DFT results

crystal, symmetry, case, functional, remark, result, observed
KBrI6, C2/m, -, PBEsol, -, d_avg (I site to first-shell neighbours) 2.767 Å, -
Cs2KYBr6, Fm-3m, +3.6% biaxial strain in the (001) plane, r2SCAN, -, average volume per atom 43.4 A^3/atom, -
Sc2AsSb, R-3m, -, PBEsol, -, average volume per atom 22.1 A^3/atom, -
MoSeTe, P3m1, on the lattice of MnSeTe, PBEsol+DMFT, -, calculated band gap Eg 0.00 eV, -
WNbPt2, Cmmm, -, PBEsol, without LO-TO splitting, ω_max(Γ) 210 cm-1, -
MgLa3N, Pmmm, -, HSE06, -, Debye temperature from elastic constants 235.6 K, -
1:2 ordered perovskite Ba3CoNb2O9, -, +4.5% shear strain between [0001] and [11-20], PBEsol, -, ⟨dNN⟩ 2.134 Å; min. Nb–1NN distance 1.925 Å; longest Nb–neighbour distance in the first coordination sphere 2.097 Å, -
Ga3PO7, R3m, -, HSE06, -, calculated lowest direct bandgap 5.390 eV, -
Cu3AsSe4, I-42m, +5.4% shear strain between [100] and [001], mBEEF, -, DOS within ~0.2 eV of EF 0.249 states/eV per atom, -
Co5Ru4, I4/mmm, on the lattice of Co5Pt4, r2SCAN, -, ⟨dNN⟩ 2.595 Å; mean distance between the ruthenium site and the 12 closest atoms 2.649 Å, -
Hf2VPt, P4/mmm, -, PET-OMAD-S (machine-learned potential), -, formation energy per atom -0.52 eV atom⁻¹, -
NbW3S4Se4, P-6m2, -3% biaxial strain in the (0001) plane, GFN1-xTB (tight binding), -, DOS within ~0.4 eV of EF 0.477 states/eV per atom, -
Cs2RuCl5Br, I4mm, +0.75% uniaxial strain along [100], HSE06, -, maximum site-projected spin moment 1.656 μB, -
SrRuO3, Pnma, +3.38% shear strain between [010] and [100], rMS-RPBEl, "doubtful: the average over energy may be far from the value at the Fermi level itself, and can even change the other way", DOS within ~0.4 eV of EF 0.820 states/eV per atom, -
MnS, P63mc, -, MACE-MPA-0 (machine-learned potential), not the ground state, average volume per atom 23.0 A^3/atom, MnS (F-43m): volume = 21.95 Å³/atom (diffraction)
V6MnCo, Pm-3, -, r2SCAN, -, average volume per atom 12.4 A^3/atom, -